DFT results

1. cubic hafnium(IV) nitride (I-43d, cubic), +3% strain along the [110] axis, no transverse cell relaxation: GLLB-SC theoretical band gap 2.26 eV; vs measured: unstrained Hf3N4 (I-43d): band gap 2.05 eV (soft X-ray absorption and emission spectroscopy)
2. Ti2Mo2Cu (I4/mmm): PET-OMat-S (machine-learned potential) elastic constant C44 69.66 GPa, Poisson's ratio (Hill average) 0.322, longitudinal speed of sound in a polycrystal 5.693 km/s, transverse speed of sound in a polycrystal 2.920 km/s, elastic Debye temperature 391.9 K
3. tetragonal Rh2CuAl (I4/mmm, tetragonal), with the lattice vectors of Pt2CuAl: PET-OMat-S (machine-learned potential) (remark: without LO-TO splitting) highest zone-center phonon frequency 253 cm-1
4. tetragonal MnFe2Pd (I4/mmm, tetragonal): MACE-MPA-0 (machine-learned potential) (remark: not the ground state; doubtful: it relaxed to a cell whose proportions differ from the given one's by over 8%; without LO-TO splitting) highest zone-center phonon frequency 233 cm-1
5. tetragonal lead selenide (I4/mmm, tetragonal): GW (G0W0@HSE06) theoretical band gap 0.83 eV; vs measured: PbSe (phase not stated): band gap 0.27 eV (300 K, direct, at L point)
6. tetragonal Fe4Cu5 (I4/mmm, tetragonal): rVV10 net magnetic moment 1.09 μB/atom
7. cubic Ba2HfTaO6 (Fm-3m, cubic): DFT (PBEsol) (remark: without LO-TO splitting) highest zone-center phonon frequency 783 cm-1
8. cubic Ti3Cu (Fm-3m, cubic): r2SCAN+SOC (remark: doubtful: the cells may be in different spin or electronic states, so their differences needn't come from the stated change) density of states within about 0.2 eV of the Fermi level 0.857 states/eV per atom
9. rhombohedral GeCl3 (R-3, rhombohedral): rVV10 lowest optical phonon at the zone centre (negative if imaginary) 36.57 cm⁻¹
10. rhombohedral Na2AgScCl6 (R-3, rhombohedral): MACE-MPA-0 (machine-learned potential) shear modulus (Hill average) 8.78 GPa, Young's modulus (Hill average) 23.77 GPa, elastic constant C11 37.70 GPa, elastic constant C12 22.16 GPa, elastic constant C13 20.98 GPa, elastic constant C33 40.64 GPa
11. ZnV2N4 (Fd-3m), on the lattice of ZnTa2N4: DFT (r2SCAN) (remark: without LO-TO splitting) highest zone-center phonon frequency 646 cm-1
12. cubic Ni4Mg3In5 (P-43m, cubic): r2SCAN+rVV10 volume 18.9 Å³/atom
13. monoclinic InAlO3 (P21/m, monoclinic): DFT-LDA (remark: without LO-TO splitting) highest zone-center phonon frequency 796 cm-1
14. monoclinic CaBiS2Cl (C2/m, monoclinic): EV93 mean electronic relative permittivity 5.190, long-wavelength refractive index (mean over directions) 2.278
15. cubic Ba2GaNbO6 (Fm-3m, cubic), (111) plane strained biaxially by -1.5%: CHGNet 0.3.0 (machine-learned potential) energy relative to the unstrained cell 5.222 meV/atom, mean in-plane stress, positive in tension -4.185 GPa
16. tetragonal Ni5Ag (P4/mmm, tetragonal): EAM (force field) (remark: without LO-TO splitting) highest zone-center phonon frequency 294 cm-1